First-principles data

α-SnO in P4/nmm; PBE+D3(BJ); ΔH_f -1.4 eV/atom [measured: formation enthalpy = -285.8 kJ/mol, or -1.481 eV/atom (298 K, Barin thermochemical tables)]
vacancy-ordered double perovskite Rb2SnCl6 in Fm-3m; DFT (PBE); ΔH_f -1.5 eV/atom [measured: formation enthalpy = -1529 kJ/mol (single crystal, 298 K)]
HgGeSe2 in Pmn21; DFT (PBE) (remark: doubtful: it relaxed to a cell whose proportions differ from the given one's by over 8%); ΔH_f -0.1 eV/atom
Ti4O5 in I4/m; DFT (LDA) (remark: doubtful: it includes the strain energy of another functional's geometry); ΔH_f -3.1 eV/atom
ordered Cs0.5K0.5Sn2Cl5 in I422; SCAN (remark: doubtful: it includes the strain energy of another functional's geometry); ΔH_f -1.4 eV/atom
ordered BaSn2.5Ge0.5 in Amm2; DFT (PBE) (remark: doubtful: it includes the strain energy of another functional's geometry); ΔH_f -0.4 eV/atom
AuFeSe2 in R3m; SevenNet-0 (machine-learned potential); ΔH_f -0.1 eV/atom
ordered Sn0.5Si0.5O2 in P21; SevenNet-0 (machine-learned potential); ΔH_f -2.1 eV/atom
NaLi2Ag2F5 in Imm2; DFT (PBE); ΔH_f -2.0 eV/atom
ordered Ga1.5Al1.5NP2 in Cm; DFT (PBEsol) (remark: doubtful: it includes the strain energy of another functional's geometry); ΔH_f -0.4 eV/atom
HfZrNbGeO8 in Pm; revPBE (remark: doubtful: it includes the strain energy of another functional's geometry); ΔH_f -2.5 eV/atom
PbHg2SeTe2 in Cm; DFT (LDA) (remark: doubtful: it includes the strain energy of another functional's geometry); ΔH_f -0.2 eV/atom
GeBi2Te4 in R3m, free-standing 2D crystal, thickness 1 layer; DFT (LDA) (remark: doubtful: it includes the strain energy of another functional's geometry); ΔH_f -0.1 eV/atom
Ti8AlVC3N3 in P3m1; PET-OMAD-S (machine-learned potential); ΔH_f -1.2 eV/atom
ordered Si0.75Ge0.25O2 in P3m1; SevenNet-0 (machine-learned potential); ΔH_f -2.5 eV/atom
ordered Mg0.625Zn0.375Se0.75Te0.25 in P1; DFT (PBE) (remark: doubtful: it includes the strain energy of another functional's geometry); ΔH_f -0.9 eV/atom
BiSb3S2Te4 in Cm; PBE+D3(BJ); ΔH_f -0.2 eV/atom
ordered SrHf0.25Zr0.75O3 in P4/m; DFT (r2SCAN) (remark: doubtful: it includes the strain energy of another functional's geometry); ΔH_f -3.7 eV/atom
In5P4As in Imm2; SevenNet-0 (machine-learned potential); ΔH_f -0.2 eV/atom
ordered MgHf0.5Ti0.5O3 in P4/mmm; LAK (remark: doubtful: it includes the strain energy of another functional's geometry); ΔH_f -2.8 eV/atom
ordered SnSe0.5S1.5 in P-3m1; PBE+D3(BJ); ΔH_f -0.5 eV/atom
InGa5P6 in P3m1; SevenNet-l3i5+D3(BJ) (machine-learned potential); ΔH_f -0.3 eV/atom
CsAlO2 in Fd-3m; MACE-MPA-0 (machine-learned potential); ΔH_f -2.7 eV/atom
InGa3Sb4 in P-43m; rev-vdW-DF2; ΔH_f -0.1 eV/atom
ordered Sb2Te2.5Se0.5 in Cm; PBE+D3(BJ) (remark: doubtful: it includes the strain energy of another functional's geometry); ΔH_f -0.1 eV/atom
InW3 in Fm-3m; PET-OMat-S (machine-learned potential); ΔH_f 0.6 eV/atom
LaNd3Zr4O14 in R-3m; MACE-MPA-0 (machine-learned potential); ΔH_f -3.6 eV/atom
NbMoAs4 in C2/m; PET-OMat-S (machine-learned potential); ΔH_f -0.2 eV/atom
NbOBrI in C2; PBE+D3(BJ); ΔH_f -1.6 eV/atom
CsRbTl2Bi4O8 in C2; DFT (PBE); ΔH_f -1.1 eV/atom
Ti3NbAl2C2 in P3m1; SevenNet-l3i5 (machine-learned potential); ΔH_f -0.7 eV/atom
CoNiSi4 in C2/m; optB88-vdW (remark: doubtful: it includes the strain energy of another functional's geometry); ΔH_f -0.3 eV/atom